Relaxed structures from a DFT study of vanadium (V, which isn't a vacancy) on Y's site in YOF (R-3m)

They can include metastable forms and reference structures, such as a clean host or a free molecule. Learned potentials proposed many of the starting structures, and made any amorphous part.

A periodic cell (F22O22VY21, charge -4, atomic moments summing to 3.3 μB), relaxed in r2SCAN with forces of up to 0.29 eV/Å left:
66
Lattice="7.5924 -6.5752 0 -7.5924 -2.1917 6.2998 -1.8981 -7.6711 -6.2998" pbc="T T T"
F 0.035 -8.889 -5.701
Y 3.829 -13.183 -4.6
Y -1.895 -9.868 -4.602
Y 1.917 -9.915 -4.635
O -1.85 -7.665 -4.299
O 3.802 -10.984 -4.074
O 1.899 -7.795 -4.134
O 0.043 -10.99 -4.036
O 1.94 -9.866 -2.374
O 5.683 -9.842 -2.374
O 0.039 -13.177 -2.3
O -1.795 -9.962 -2.338
O -0.229 -6.72 -2.287
O -3.785 -6.467 -2.325
V -2.181 -7.864 -2.248
Y 1.809 -7.575 -1.855
Y -3.762 -10.895 -1.81
Y 0.07 -10.941 -1.756
Y 3.828 -10.938 -1.755
Y -5.56 -7.698 -1.803
Y 5.712 -7.703 -1.78
Y 0.032 -4.533 -1.838
F -5.652 -12.066 -0.761
F -1.87 -12.042 -0.74
F 1.922 -12.043 -0.717
F -7.592 -8.791 -0.674
F 3.79 -8.793 -0.7
F -0.055 -2.199 -0.696
F 0.186 -8.875 -0.637
F -3.902 -8.849 -0.575
F 1.867 -5.509 -0.641
F -1.893 -5.217 -0.614
F -1.912 -14.189 0.601
F -3.78 -11.025 0.622
F 5.642 -7.701 0.617
F -5.716 -7.619 0.582
F 3.79 -4.418 0.609
F -0.004 -11.011 0.664
F -1.885 -7.663 0.687
F 1.946 -7.646 0.678
F -3.876 -4.369 0.692
F 0.086 -4.371 0.684
Y -0.026 -8.766 1.649
Y -1.942 -12.024 1.679
Y 3.787 -8.781 1.703
Y -1.856 -5.498 1.661
Y 1.917 -5.487 1.739
Y -7.498 -8.715 1.771
Y -3.887 -8.69 1.768
Y -5.724 -5.582 1.791
O -1.91 -9.84 2.238
O 3.795 -6.557 2.243
O -7.72 -6.535 2.216
O -3.708 -6.497 2.229
O -1.899 -3.324 2.209
O 1.858 -9.855 2.26
O 0.038 -6.581 2.262
O -3.719 -8.838 4.042
O -0.017 -8.746 3.978
O -1.865 -5.479 3.971
O -5.732 -5.379 4.047
O -3.843 -2.222 3.959
Y -3.902 -6.63 4.466
Y -0.001 -6.558 4.545
Y -5.722 -3.259 4.542
F -1.888 -7.672 5.59

A periodic cell (F44O44VY43, atomic moments summing to 1.9 μB), relaxed in r2SCAN:
132
Lattice="-1.8981 -1.0959 12.5995 -11.3886 2.1917 -6.2998 3.7962 -10.9587 -6.2998" pbc="T T T"
O -7.588 -8.774 -10.353
O -5.89 -7.795 -8.561
O -7.589 -4.383 -8.612
V -7.59 -8.776 -8.312
Y -3.83 -8.798 -8.012
Y -5.733 -5.512 -8.013
F -1.912 -9.878 -6.984
F -3.86 -6.619 -7.038
F -9.468 -3.305 -6.984
F -7.591 -6.442 -6.924
F -7.588 -8.773 -5.697
F 0.001 -8.781 -5.615
F -3.755 -8.74 -5.587
F -9.535 -5.47 -5.589
F -5.649 -5.475 -5.589
F -1.924 -5.503 -5.63
F -7.608 -2.178 -5.593
F -9.473 1.084 -5.617
Y -5.707 -9.857 -4.597
Y 1.913 -9.878 -4.583
Y -7.589 -6.601 -4.596
Y -3.792 -6.583 -4.554
Y -5.69 -3.299 -4.558
Y -7.59 -0.006 -4.56
Y -1.889 -9.868 -4.549
Y 0.006 -6.593 -4.549
Y -9.49 -3.291 -4.547
O -5.695 -7.679 -4.012
O -1.879 -7.676 -3.992
O 1.899 -7.712 -3.986
O -7.593 -4.393 -4.013
O -3.784 -4.386 -3.992
O -9.52 -1.084 -3.974
O -5.687 -1.104 -4.008
O 2.1 -9.985 -2.264
O -5.688 -9.865 -2.291
O -1.883 -9.879 -2.282
O -7.585 -6.583 -2.288
O -3.786 -6.587 -2.289
O 0.023 -6.594 -2.273
O -9.482 -3.279 -2.279
O -5.692 -3.298 -2.287
O -1.884 -3.294 -2.287
O -7.574 -0.016 -2.31
O -3.788 -0.006 -2.288
O -11.384 0.222 -2.259
Y -9.483 -7.675 -1.746
Y -5.69 -7.678 -1.738
Y -1.881 -7.685 -1.727
Y 1.943 -7.701 -1.714
Y -7.591 -4.393 -1.738
Y -3.786 -4.391 -1.729
Y 0.008 -4.403 -1.731
Y -9.483 -1.057 -1.714
Y -5.682 -1.107 -1.735
Y -1.884 -1.1 -1.749
F -7.589 -8.776 -0.678
F -3.786 -8.773 -0.677
F 0.066 -8.813 -0.739
F -9.49 -5.481 -0.688
F -5.679 -5.482 -0.675
F -1.893 -5.489 -0.678
F -7.583 -2.183 -0.676
F -3.791 -2.205 -0.687
F 0.01 -2.194 -0.68
F -9.356 1.017 -0.625
F -0.029 -10.929 0.71
F -9.485 -7.667 0.679
F -5.692 -7.679 0.69
F -1.866 -7.689 0.682
F -7.591 -4.413 0.697
F -3.773 -4.381 0.711
F 0.009 -4.39 0.686
F -9.499 -1.145 0.707
F -5.663 -1.099 0.706
F -1.903 -1.11 0.679
Y -7.598 -8.782 1.719
Y 0.001 -8.771 1.745
Y -9.484 -5.491 1.738
Y -5.694 -5.495 1.749
Y -11.386 -2.2 1.74
Y -7.591 -2.198 1.738
Y -3.79 -2.199 1.74
Y 0.006 -2.186 1.719
Y -3.801 -8.774 1.751
Y -1.889 -5.479 1.754
O -1.912 -9.862 2.305
O 1.906 -9.869 2.284
O -5.72 -9.849 2.326
O -7.586 -6.62 2.323
O -3.788 -6.584 2.294
O -0.005 -6.569 2.31
O -9.485 -3.304 2.296
O -5.694 -3.304 2.288
O -1.859 -3.279 2.323
O -11.383 0 2.283
O -7.589 -0.003 2.284
O -3.759 0.011 2.324
O -3.809 -8.776 4.025
O 0.001 -8.77 4.008
O -5.704 -5.495 4.021
O -1.904 -5.473 4.023
O -11.387 -2.199 4.004
O -7.587 -2.198 4.011
O -3.81 -2.209 3.989
Y -1.906 -9.866 4.569
Y -3.799 -6.581 4.571
Y 0.001 -6.57 4.569
Y -9.488 -3.292 4.565
Y -5.7 -3.305 4.567
Y -1.898 -3.251 4.585
Y -11.38 0 4.553
Y -7.588 -0.001 4.559
Y -3.756 -0.033 4.584
F 0.008 -10.966 5.617
F -1.894 -7.677 5.622
F -7.615 -4.404 5.616
F -3.789 -4.375 5.615
F 0.004 -4.324 5.56
F -9.483 -1.104 5.61
F -5.679 -1.105 5.619
F -2.023 -1.176 5.672
F 0.008 -6.572 6.985
F -5.701 -3.303 6.982
F -1.879 -3.34 7.006
F -7.608 0.001 7
Y -3.79 -4.391 8.039
Y -5.689 -1.1 8.036
Y -1.873 -1.089 7.999
O -1.901 -5.509 8.596
O -3.788 -2.196 8.577
O -1.889 -1.099 10.305

A periodic cell (F44O44VY43, charge -2, atomic moments summing to 3.4 μB), relaxed in r2SCAN with forces of up to 0.12 eV/Å left:
132
Lattice="-1.8981 -1.0959 12.5995 -11.3886 2.1917 -6.2998 3.7962 -10.9587 -6.2998" pbc="T T T"
O -7.57 -8.759 -10.439
O -5.543 -7.591 -8.634
O -7.586 -4.361 -8.609
Y -3.847 -8.772 -8.025
Y -5.718 -5.533 -8.023
F -1.888 -9.879 -6.974
F -9.472 -3.277 -6.963
F -3.75 -6.553 -6.927
F -7.591 -6.406 -6.901
F -0.005 -8.759 -5.61
F -3.759 -8.73 -5.581
F -9.542 -5.468 -5.576
F -5.639 -5.467 -5.575
F -1.869 -5.468 -5.58
F -7.568 -2.199 -5.617
F -9.454 1.072 -5.635
F -7.583 -8.762 -5.456
Y -1.909 -9.859 -4.564
Y -5.714 -9.845 -4.61
Y -7.589 -6.605 -4.605
Y -9.487 -3.287 -4.553
Y -5.684 -3.302 -4.565
Y -7.58 -0.011 -4.572
Y 1.894 -9.875 -4.548
Y -3.78 -6.571 -4.547
Y 0.02 -6.579 -4.54
O -5.665 -7.656 -3.989
O -1.877 -7.665 -3.982
O 1.908 -7.652 -4.016
O -7.587 -4.389 -4.017
O -3.771 -4.373 -3.987
O -9.459 -1.108 -4.03
O -5.664 -1.111 -4.019
O -5.691 -9.859 -2.294
O -1.904 -9.863 -2.287
O 1.791 -9.758 -2.294
O -7.592 -6.583 -2.294
O -3.778 -6.571 -2.267
O 0.009 -6.569 -2.265
O -9.487 -3.294 -2.289
O -5.691 -3.297 -2.294
O -1.884 -3.286 -2.275
O -11.345 -0.151 -2.301
O -7.557 -0.02 -2.319
O -3.788 -0.003 -2.288
Y -9.493 -7.665 -1.721
Y -5.689 -7.671 -1.733
Y -1.881 -7.678 -1.718
Y 1.935 -7.677 -1.712
Y -7.593 -4.39 -1.749
Y -3.789 -4.384 -1.722
Y 0.016 -4.386 -1.717
Y -9.472 -1.071 -1.726
Y -5.691 -1.098 -1.74
Y -1.885 -1.092 -1.73
F -7.582 -8.764 -0.692
F -3.795 -8.772 -0.679
F -9.49 -5.465 -0.697
F -5.701 -5.483 -0.69
F -1.892 -5.478 -0.671
F -7.578 -2.198 -0.688
F -3.803 -2.206 -0.693
F 0.007 -2.194 -0.684
F -0.04 -8.759 -0.644
F -9.338 1.007 -0.613
F -0.009 -10.955 0.7
F -5.684 -7.668 0.691
F -1.918 -7.669 0.705
F -9.496 -7.641 0.666
F -7.592 -4.371 0.666
F -3.813 -4.399 0.678
F 0.003 -4.396 0.689
F -9.497 -1.141 0.709
F -5.702 -1.111 0.676
F -1.93 -1.118 0.65
Y -9.489 -5.481 1.734
Y -5.706 -5.483 1.746
Y -1.913 -5.489 1.749
Y -11.379 -2.193 1.743
Y -7.591 -2.19 1.729
Y -0.004 -2.195 1.748
Y -7.59 -8.771 1.788
Y -3.808 -8.779 1.754
Y -0.006 -8.765 1.751
Y -3.78 -2.186 1.757
O -5.667 -9.897 2.27
O -1.904 -9.868 2.304
O 1.874 -9.849 2.313
O -3.808 -6.582 2.305
O -0.014 -6.569 2.31
O -7.603 -6.543 2.27
O -9.484 -3.286 2.293
O -5.702 -3.295 2.288
O -1.922 -3.331 2.268
O -11.382 -0.024 2.311
O -7.597 -0.001 2.282
O -3.847 -0.003 2.267
O -3.799 -8.771 4.022
O -0.014 -8.76 4.03
O -5.697 -5.49 4.016
O -1.91 -5.486 4.021
O -11.377 -2.2 4.028
O -7.584 -2.194 4.004
O -3.833 -2.221 4.023
V -0.659 -0.385 4.09
Y -1.909 -9.861 4.577
Y -3.81 -6.583 4.579
Y -0.008 -6.562 4.575
Y -9.479 -3.299 4.563
Y -5.699 -3.308 4.567
Y -1.897 -3.272 4.555
Y -11.375 -0.002 4.578
Y -7.588 0.002 4.553
Y -3.779 -0.015 4.551
F -0.005 -10.962 5.612
F -1.904 -7.67 5.632
F -7.589 -4.379 5.628
F -3.799 -4.398 5.634
F -0.004 -4.421 5.647
F -9.462 -1.102 5.601
F -5.697 -1.106 5.62
F -1.909 -1.106 5.697
F -0.002 -6.579 6.993
F -5.677 -3.297 6.99
F -1.893 -3.301 7.001
F -7.567 -0.008 6.974
Y -3.774 -4.379 8.046
Y -5.677 -1.097 8.033
Y -1.861 -1.077 8.034
O -1.884 -5.48 8.614
O -3.782 -2.19 8.597
O -1.883 -1.091 10.32

A periodic cell (F44O44VY43, charge -4, atomic moments summing to 3.4 μB), relaxed in r2SCAN:
132
Lattice="-1.8981 -1.0959 12.5995 -11.3886 2.1917 -6.2998 3.7962 -10.9587 -6.2998" pbc="T T T"
O -7.524 -8.728 -10.436
O -5.525 -7.581 -8.63
O -7.577 -4.361 -8.615
Y -3.837 -8.78 -8.027
Y -5.71 -5.53 -8.022
F -1.902 -9.867 -6.969
F -9.454 -3.287 -6.973
F -3.747 -6.549 -6.924
F -7.584 -6.4 -6.9
F -3.774 -8.726 -5.582
F -0.012 -8.736 -5.62
F -9.542 -5.47 -5.588
F -5.645 -5.47 -5.575
F -1.86 -5.482 -5.582
F -7.582 -2.199 -5.625
F -9.447 1.089 -5.645
F -7.568 -8.751 -5.458
Y -1.933 -9.852 -4.571
Y -5.719 -9.849 -4.595
Y -7.585 -6.591 -4.6
Y -9.488 -3.278 -4.56
Y -7.61 -0.006 -4.574
Y 1.888 -9.949 -4.52
Y -3.777 -6.582 -4.541
Y 0.022 -6.579 -4.541
Y -5.637 -3.27 -4.524
O -5.735 -1.073 -4.053
O -5.671 -7.657 -3.982
O -1.876 -7.663 -3.981
O 1.909 -7.659 -4.015
O -7.592 -4.387 -4.022
O -3.77 -4.445 -4.018
O -9.475 -1.106 -4.03
O -5.695 -9.862 -2.284
O -1.918 -9.864 -2.287
O 1.811 -9.74 -2.267
O -7.603 -6.591 -2.294
O -3.786 -6.57 -2.26
O 0.012 -6.576 -2.271
O -9.499 -3.294 -2.3
O -5.757 -3.337 -2.265
O -1.819 -3.329 -2.25
O -11.313 -0.138 -2.272
O -7.554 -0.02 -2.315
O -3.793 0.072 -2.26
Y -7.619 -4.403 -1.751
Y -3.787 -4.321 -1.752
Y -5.638 -1.13 -1.769
Y -1.947 -1.126 -1.779
Y -9.503 -7.681 -1.717
Y -5.691 -7.666 -1.731
Y -1.886 -7.682 -1.724
Y 1.935 -7.674 -1.723
Y 0.031 -4.394 -1.714
Y -9.457 -1.075 -1.733
F -7.58 -8.758 -0.688
F -3.802 -8.77 -0.68
F -9.504 -5.463 -0.698
F -5.724 -5.5 -0.689
F -1.885 -5.499 -0.674
F -7.597 -2.205 -0.689
F 0.019 -2.196 -0.682
F -0.047 -8.746 -0.648
F -3.811 -2.209 -0.632
F -9.326 1.008 -0.601
F -1.926 -1.118 0.589
F -0.011 -10.95 0.681
F -5.676 -7.674 0.69
F -1.93 -7.69 0.699
F -9.481 -7.629 0.658
F -7.602 -4.374 0.664
F -3.822 -4.429 0.657
F 0.019 -4.419 0.673
F -9.504 -1.14 0.707
F -5.731 -1.109 0.662
Y -0.011 -8.784 1.737
Y -9.498 -5.49 1.73
Y -5.694 -5.472 1.734
Y -1.915 -5.52 1.73
Y -11.392 -2.198 1.73
Y -7.579 -2.193 1.716
Y -7.572 -8.756 1.788
Y -3.8 -8.79 1.758
Y -0.076 -2.162 1.777
Y -3.708 -2.143 1.804
O -1.922 -3.414 2.225
O -3.915 0.037 2.23
O -5.662 -9.891 2.279
O -1.903 -9.871 2.302
O 1.873 -9.843 2.308
O -3.814 -6.591 2.306
O -0.01 -6.586 2.297
O -7.598 -6.534 2.268
O -9.489 -3.29 2.285
O -5.704 -3.299 2.279
O -11.379 -0.028 2.31
O -7.613 -0.005 2.284
O -3.797 -8.764 4.028
O -0.009 -8.76 4.025
O -5.699 -5.494 4.013
O -1.911 -5.492 4.011
O -11.369 -2.195 4.023
O -7.597 -2.193 3.994
V -0.708 -0.413 4.047
O -3.9 -2.261 4.058
Y -1.9 -3.212 4.515
Y -3.735 -0.051 4.519
Y -1.903 -9.846 4.587
Y -3.802 -6.567 4.583
Y -0.018 -6.552 4.561
Y -9.478 -3.296 4.558
Y -5.726 -3.318 4.561
Y -11.391 0.001 4.586
Y -7.582 0.002 4.563
F 0.001 -10.955 5.619
F -1.895 -7.652 5.628
F -7.603 -4.385 5.633
F -3.808 -4.415 5.644
F 0.002 -4.434 5.643
F -9.464 -1.108 5.598
F -5.724 -1.111 5.63
F -1.895 -1.098 5.708
F -5.687 -3.303 6.948
F -0.001 -6.587 6.989
F -1.884 -3.304 6.984
F -7.581 0.008 6.973
Y -1.85 -1.068 8.033
Y -3.821 -4.356 8.07
Y -5.683 -1.154 8.061
O -1.881 -5.48 8.606
O -3.717 -2.152 8.554
O -1.888 -1.094 10.321

A periodic cell (F44O44VY43, charge -3, atomic moments summing to 2.7 μB), relaxed in r2SCAN:
132
Lattice="-1.8981 -1.0959 12.5995 -11.3886 2.1917 -6.2998 3.7962 -10.9587 -6.2998" pbc="T T T"
O -7.516 -8.733 -10.425
O -5.511 -7.577 -8.635
O -7.578 -4.36 -8.614
Y -3.836 -8.773 -8.027
Y -5.711 -5.532 -8.029
F -1.891 -9.878 -6.979
F -9.462 -3.278 -6.97
F -3.738 -6.548 -6.92
F -7.574 -6.394 -6.896
F -3.768 -8.721 -5.584
F -0.01 -8.749 -5.622
F -9.531 -5.471 -5.578
F -5.631 -5.466 -5.573
F -1.863 -5.475 -5.577
F -7.569 -2.2 -5.619
F -9.447 1.076 -5.64
F -7.58 -8.763 -5.456
Y -5.714 -9.851 -4.604
Y -1.927 -9.85 -4.566
Y -7.588 -6.604 -4.601
Y -9.494 -3.278 -4.558
Y -5.682 -3.301 -4.562
Y -7.592 -0.016 -4.572
Y 1.897 -9.951 -4.509
Y -3.774 -6.567 -4.543
Y 0.029 -6.595 -4.54
O -5.663 -7.656 -3.987
O -1.88 -7.658 -3.981
O 1.909 -7.66 -4.011
O -7.584 -4.389 -4.018
O -3.769 -4.374 -3.985
O -9.461 -1.11 -4.026
O -5.666 -1.113 -4.019
O -5.691 -9.863 -2.291
O -1.913 -9.863 -2.288
O 1.824 -9.74 -2.263
O -7.594 -6.585 -2.294
O -3.782 -6.576 -2.263
O 0.01 -6.57 -2.265
O -9.487 -3.3 -2.295
O -5.69 -3.3 -2.293
O -1.882 -3.292 -2.282
O -11.309 -0.141 -2.274
O -7.548 -0.021 -2.319
O -3.787 -0.007 -2.294
Y -7.597 -4.393 -1.75
Y -9.495 -7.67 -1.715
Y -5.691 -7.677 -1.732
Y -1.875 -7.694 -1.721
Y 1.939 -7.675 -1.717
Y -3.786 -4.384 -1.713
Y 0.016 -4.387 -1.714
Y -9.465 -1.077 -1.731
Y -5.684 -1.102 -1.733
Y -1.886 -1.098 -1.74
F -7.579 -8.765 -0.695
F -3.801 -8.776 -0.677
F -9.492 -5.469 -0.702
F -5.709 -5.488 -0.698
F -1.892 -5.489 -0.677
F -7.578 -2.206 -0.694
F -3.799 -2.208 -0.697
F 0.011 -2.199 -0.694
F -0.033 -8.757 -0.646
F -9.319 1.007 -0.608
F -1.92 -1.116 0.596
F -0.005 -10.962 0.7
F -5.679 -7.669 0.683
F -1.918 -7.691 0.697
F -9.487 -7.644 0.658
F -7.596 -4.375 0.657
F -3.822 -4.415 0.665
F 0.016 -4.414 0.674
F -9.495 -1.141 0.705
F -5.715 -1.114 0.664
Y -0.001 -8.776 1.739
Y -9.495 -5.495 1.73
Y -5.7 -5.473 1.743
Y -1.909 -5.519 1.741
Y -11.38 -2.197 1.729
Y -7.579 -2.197 1.725
Y -7.572 -8.764 1.784
Y -3.805 -8.784 1.754
Y -0.066 -2.163 1.784
Y -3.714 -2.15 1.799
O -1.919 -3.413 2.225
O -3.91 0.035 2.232
O -5.657 -9.902 2.27
O -1.901 -9.874 2.302
O 1.878 -9.854 2.313
O -3.814 -6.594 2.301
O -0.004 -6.586 2.301
O -7.6 -6.538 2.264
O -9.486 -3.292 2.285
O -5.705 -3.301 2.286
O -11.38 -0.027 2.312
O -7.606 -0.006 2.281
O -3.79 -8.773 4.023
O -0.013 -8.766 4.023
O -5.697 -5.498 4.015
O -1.908 -5.499 4.012
O -11.375 -2.201 4.02
O -7.595 -2.194 4
O -3.899 -2.265 4.05
V -0.703 -0.416 4.056
Y -1.9 -3.212 4.505
Y -3.723 -0.056 4.509
Y -1.901 -9.867 4.584
Y -3.799 -6.576 4.576
Y -0.014 -6.557 4.567
Y -9.48 -3.299 4.554
Y -5.722 -3.32 4.566
Y -11.376 -0.006 4.585
Y -7.578 -0.001 4.553
F -0.003 -10.964 5.603
F -1.899 -7.67 5.628
F -7.601 -4.388 5.634
F -3.802 -4.413 5.639
F 0.002 -4.428 5.642
F -9.463 -1.107 5.601
F -5.711 -1.109 5.627
F -1.901 -1.107 5.712
F -0.002 -6.587 6.988
F -5.683 -3.305 6.992
F -1.89 -3.302 6.998
F -7.573 -0.01 6.976
Y -3.768 -4.387 8.033
Y -5.68 -1.1 8.022
Y -1.862 -1.083 8.033
O -1.879 -5.485 8.611
O -3.784 -2.196 8.589
O -1.884 -1.096 10.317

A periodic cell (F44O44VY43, charge -1, atomic moments summing to 2.7 μB), relaxed in r2SCAN with forces of up to 0.11 eV/Å left:
132
Lattice="-1.8981 -1.0959 12.5995 -11.3886 2.1917 -6.2998 3.7962 -10.9587 -6.2998" pbc="T T T"
O -7.617 -8.774 -10.353
O -5.742 -7.725 -8.562
O -7.588 -4.375 -8.599
V -7.632 -8.78 -8.254
Y -3.84 -8.787 -8.017
Y -5.727 -5.531 -8.014
F -1.897 -9.879 -6.974
F -3.806 -6.586 -6.983
F -9.479 -3.286 -6.973
F -7.598 -6.434 -6.916
F -7.578 -8.77 -5.644
F -0.004 -8.768 -5.607
F -3.75 -8.732 -5.571
F -9.532 -5.468 -5.58
F -5.653 -5.475 -5.58
F -1.899 -5.483 -5.606
F -7.584 -2.193 -5.605
F -9.479 1.089 -5.609
Y -5.7 -9.857 -4.585
Y -1.894 -9.865 -4.551
Y -7.59 -6.595 -4.589
Y -9.488 -3.288 -4.552
Y -5.688 -3.296 -4.561
Y -7.584 -0.005 -4.562
Y 1.898 -9.866 -4.544
Y -3.786 -6.577 -4.549
Y 0.007 -6.578 -4.547
O -5.689 -7.672 -3.998
O -1.882 -7.668 -3.983
O 1.899 -7.666 -4.005
O -7.589 -4.389 -4.008
O -3.782 -4.38 -3.989
O -9.48 -1.1 -4.005
O -5.676 -1.106 -4.009
O -5.691 -9.864 -2.28
O -1.896 -9.864 -2.281
O 1.902 -9.851 -2.279
O -7.591 -6.582 -2.285
O -3.793 -6.577 -2.278
O 0.006 -6.575 -2.272
O -9.486 -3.29 -2.284
O -5.691 -3.298 -2.288
O -1.89 -3.287 -2.283
O -11.353 0.019 -2.274
O -7.56 -0.019 -2.313
O -3.788 -0.005 -2.288
Y -9.485 -7.677 -1.73
Y -5.697 -7.677 -1.725
Y -1.89 -7.675 -1.717
Y 1.919 -7.696 -1.718
Y -7.592 -4.391 -1.735
Y -3.79 -4.385 -1.723
Y 0.007 -4.387 -1.72
Y -9.486 -1.065 -1.721
Y -5.686 -1.104 -1.732
Y -1.884 -1.094 -1.732
F -7.592 -8.771 -0.673
F -3.794 -8.768 -0.673
F -0.007 -8.767 -0.67
F -9.489 -5.479 -0.685
F -5.689 -5.483 -0.677
F -1.896 -5.479 -0.674
F -7.578 -2.198 -0.676
F -3.794 -2.204 -0.688
F 0.008 -2.19 -0.68
F -9.304 0.983 -0.585
F -0.015 -10.943 0.705
F -9.491 -7.663 0.686
F -5.695 -7.675 0.699
F -1.902 -7.67 0.702
F -7.591 -4.399 0.692
F -3.791 -4.39 0.698
F 0.001 -4.388 0.694
F -9.496 -1.153 0.725
F -5.685 -1.106 0.696
F -1.913 -1.11 0.678
Y -0.006 -8.765 1.747
Y -9.487 -5.489 1.743
Y -11.382 -2.198 1.744
Y -7.589 -2.199 1.74
Y -3.793 -2.198 1.742
Y -7.611 -8.788 1.77
Y -3.804 -8.771 1.753
Y -5.699 -5.494 1.751
Y -1.899 -5.477 1.753
Y 0.009 -2.187 1.76
O -5.697 -9.865 2.304
O -1.907 -9.864 2.306
O 1.897 -9.864 2.293
O -7.592 -6.596 2.311
O -3.796 -6.579 2.305
O -0.009 -6.57 2.31
O -9.484 -3.299 2.306
O -5.695 -3.304 2.296
O -1.888 -3.287 2.303
O -11.383 -0.002 2.295
O -7.588 -0.005 2.295
O -3.796 -0.008 2.3
O -3.803 -8.771 4.024
O -0.002 -8.77 4.016
O -5.701 -5.494 4.022
O -1.899 -5.476 4.022
O -11.384 -2.193 4.016
O -7.586 -2.196 4.015
O -3.804 -2.203 4.001
Y -1.906 -9.867 4.576
Y -3.799 -6.577 4.577
Y 0.001 -6.57 4.576
Y -9.483 -3.296 4.574
Y -5.691 -3.3 4.571
Y -1.872 -3.254 4.574
Y -11.384 0.005 4.571
Y -7.588 0 4.568
Y -3.765 -0.002 4.575
F 0.002 -10.962 5.618
F -1.897 -7.674 5.625
F -7.597 -4.395 5.625
F -3.792 -4.382 5.624
F 0.005 -4.384 5.617
F -9.482 -1.099 5.616
F -5.69 -1.103 5.623
F -1.968 -1.136 5.628
F 0.003 -6.574 6.992
F -5.689 -3.297 6.989
F -1.885 -3.311 7.002
F -7.59 0.001 6.993
Y -3.788 -4.383 8.041
Y -5.687 -1.098 8.037
Y -1.874 -1.086 8.002
O -1.897 -5.487 8.606
O -3.788 -2.192 8.588
O -1.891 -1.095 10.305

A periodic cell (F44O44VY43, charge +1, atomic moments summing to 1 μB), relaxed in r2SCAN:
132
Lattice="-1.8981 -1.0959 12.5995 -11.3886 2.1917 -6.2998 3.7962 -10.9587 -6.2998" pbc="T T T"
O -7.573 -8.778 -10.433
V -7.548 -8.795 -8.565
O -6.017 -7.861 -8.563
O -7.581 -4.377 -8.641
Y -3.773 -8.839 -8
Y -5.734 -5.46 -8.002
F -3.917 -6.663 -7.127
F -1.904 -9.891 -7
F -9.449 -3.318 -6.997
F -7.577 -6.378 -6.91
F -1.947 -5.523 -5.667
F -7.576 -8.775 -5.644
F 0.008 -8.792 -5.641
F -3.726 -8.727 -5.601
F -9.541 -5.471 -5.592
F -5.607 -5.471 -5.601
F -7.615 -2.172 -5.59
F -9.462 1.073 -5.638
Y 1.876 -9.857 -4.653
Y -5.702 -9.856 -4.611
Y -1.887 -9.875 -4.554
Y -7.576 -6.613 -4.607
Y -3.776 -6.584 -4.558
Y 0.011 -6.597 -4.568
Y -9.473 -3.306 -4.552
Y -5.675 -3.306 -4.563
Y -7.578 -0.016 -4.575
O -5.67 -7.678 -4.024
O -1.858 -7.684 -4.001
O 1.904 -7.726 -4.001
O -7.578 -4.403 -4.024
O -3.768 -4.387 -3.995
O -9.541 -1.078 -3.956
O -5.672 -1.111 -4.024
O 2.198 -10.039 -2.314
O -5.678 -9.866 -2.305
O -1.874 -9.894 -2.29
O -7.568 -6.595 -2.296
O -3.761 -6.592 -2.304
O 0.045 -6.602 -2.286
O -9.454 -3.288 -2.279
O -5.674 -3.308 -2.295
O -1.867 -3.296 -2.3
O -7.544 -0.036 -2.334
O -3.771 -0.01 -2.303
O -11.397 0.358 -2.273
Y -9.474 -7.674 -1.771
Y -5.662 -7.679 -1.764
Y 0.015 -4.42 -1.758
Y -1.871 -1.105 -1.778
Y -1.861 -7.694 -1.74
Y 1.963 -7.688 -1.72
Y -7.568 -4.411 -1.748
Y -3.767 -4.399 -1.738
Y -9.42 -1.091 -1.701
Y -5.651 -1.124 -1.75
F 0.119 -8.84 -0.795
F -7.574 -8.784 -0.694
F -3.772 -8.776 -0.685
F -9.482 -5.491 -0.702
F -5.656 -5.49 -0.68
F -1.876 -5.495 -0.686
F -7.559 -2.189 -0.686
F -3.772 -2.211 -0.7
F 0.021 -2.202 -0.694
F -9.292 0.976 -0.621
F -0.029 -10.915 0.698
F -9.47 -7.676 0.661
F -5.685 -7.688 0.667
F -1.837 -7.7 0.663
F -7.584 -4.435 0.693
F -3.751 -4.378 0.714
F 0.026 -4.394 0.663
F -9.494 -1.184 0.688
F -5.641 -1.1 0.701
F -1.887 -1.112 0.665
Y -7.544 -8.759 1.621
Y 0.016 -2.244 1.629
Y -3.785 -8.784 1.737
Y 0.013 -8.774 1.734
Y -9.473 -5.493 1.717
Y -5.679 -5.492 1.739
Y -1.883 -5.491 1.745
Y -11.378 -2.208 1.728
Y -7.583 -2.202 1.729
Y -3.783 -2.202 1.721
O -1.904 -9.866 2.29
O 1.911 -9.868 2.277
O -5.741 -9.835 2.34
O -7.568 -6.658 2.334
O -3.783 -6.599 2.28
O 0.003 -6.56 2.307
O -9.475 -3.312 2.284
O -5.685 -3.309 2.272
O -1.82 -3.278 2.333
O -11.369 -0.017 2.267
O -7.584 -0.007 2.266
O -3.738 0.02 2.32
O -3.795 -8.794 4.016
O 0.009 -8.767 3.993
O -5.704 -5.487 4.015
O -1.916 -5.483 4.017
O -11.387 -2.209 3.984
O -7.581 -2.198 3.999
O -3.814 -2.215 3.96
Y -1.889 -9.869 4.546
Y -9.486 -3.286 4.548
Y -11.365 -0.01 4.523
Y -7.583 -0.003 4.548
Y -3.8 -6.597 4.556
Y 0.009 -6.572 4.556
Y -5.701 -3.3 4.554
Y -1.94 -3.276 4.593
Y -3.756 -0.052 4.584
F 0.01 -4.26 5.477
F 0.021 -10.968 5.598
F -1.884 -7.68 5.612
F -7.625 -4.404 5.603
F -3.782 -4.373 5.6
F -9.479 -1.111 5.593
F -5.668 -1.109 5.608
F -2.069 -1.218 5.685
F 0.023 -6.553 6.956
F -1.863 -3.369 7
F -5.695 -3.314 6.965
F -7.617 0 6.996
Y -3.783 -4.394 8.025
Y -5.677 -1.105 8.019
Y -1.857 -1.09 7.985
O -1.902 -5.528 8.574
O -3.776 -2.201 8.557
O -1.873 -1.105 10.293
